Computed values

DFT-r2SCAN run on trigonal AlNO4 (P3_121, no. 152) finished: conduction-band effective mass = 0.57 m₀
PET-OMat-S (machine-learned potential) run on HfZr3O8 (P-4m2), +0.75% biaxial strain in the (001) plane finished: E(ε) − E(0) = 2.157 meV atom⁻¹, average of the two in-plane principal stresses (tension taken as positive) = 3.967 GPa
DFT-PBEsol run on rhombohedral Nb2CSi (R-3m, no. 166) finished: cell volume per atom = 14 Å^3/atom
DFT-PBEsol run on monoclinic LiNaC2 (C2/c, no. 15), +0.75% biaxial strain in the (001) plane finished: computed minimum direct band gap = 3.410 eV
HSE06+D4 run on InBiSe3, two-dimensional (2D) nanosheet finished: computed VBM–CBM gap = 1.9 eV
DFT-r2SCAN run on cubic BiInCs2F6 (Fm-3m, no. 225) finished: conduction-band effective mass = 0.43 m₀
DFT-r2SCAN run on tetragonal PbSnCs2Cl6 (P4/mmm, no. 123), -1% biaxial strain in the (001) plane finished: computed VBM–CBM gap = 1.3 eV
TPSS run on orthorhombic Zr3PbC2Ge2 (Cmm2, no. 35) (remark: doubtful: it includes the strain energy of another functional's geometry) finished: ΔEf = 0.1 eV/atom
PET-OMAD-S+D3(BJ) (machine-learned potential) run on trigonal AlGa3In2Sb6 (P3m1, no. 156) finished: lowest optical-branch frequency at the BZ center (negative for an imaginary mode) = 24.23 1/cm
DFT-PBEsol run on trigonal Nb4BCO2 (P-3m1, no. 164) finished: cell volume per atom = 11 Å^3/atom
DFT-PBEsol run on orthorhombic AlGaP2 (Pmc2_1, no. 26) finished: lowest optical-branch frequency at the BZ center (negative for an imaginary mode) = 72.83 1/cm
AM05 run on θ-TaN (P-6m2) finished: bulk modulus K = 366 GPa; vs expt.: bulk modulus 351 GPa (powder, in situ high-pressure X-ray diffraction)
DFT-PBEsol run on hexagonal Ga2CuNaO4 (P-6m2, no. 187) finished: ΔEf = -1.5 eV/atom
DFT-PBE run on trigonal Nb2ZrTi3N6 (P3m1, no. 156), at 4 GPa finished: density of states within about 0.4 eV of the Fermi energy = 0.432 states/eV per atom
DFT-r2SCAN run on rhombohedral Cu5Mo (R-3c, no. 167) finished: cell volume per atom = 12 Å^3/atom
PET-OMAD-S (machine-learned potential) run on orthorhombic MoTa2O8 (Cmmm, no. 65) finished: lowest optical-branch frequency at the BZ center (negative for an imaginary mode) = -354.1 1/cm